Calculated properties

## Heusler Pd₂HfAl
r2SCAN meta-GGA results
volume: 16 Å³/atom

## H4B2O4 (P21/c)
HSE06 hybrid DFT results
volume: 11 Å³/atom
experiment: volume 8.98 Å³/atom (273 K, diffraction)

## C15 YIr2 (Fd-3m)
revPBE results
volume: 18 Å³/atom
experiment: volume 17.58 Å³/atom (diffraction)

## KNb₃O₈ (Cmcm)
vdW-DF3-opt2 results
volume: 15 Å³/atom
experiment: volume 14.91 Å³/atom (diffraction)

## B1 LuN
revPBE+D3 results
volume: 13 Å³/atom
experiment: volume 13.53 Å³/atom (diffraction)

## Ba2EuSbO6 (Fm-3m)
r2SCAN0 results
volume: 15 Å³/atom
experiment: volume 15.29 Å³/atom (diffraction)

## K₂ReH₉ (P6̄2m)
revPBE+D3 results
volume: 12 Å³/atom
experiment: volume 12.23 Å³/atom (diffraction)

## RbPb₂Br₅ (I4/mcm)
r2SCAN meta-GGA results
volume: 33 Å³/atom
experiment: volume 32.05 Å³/atom (diffraction)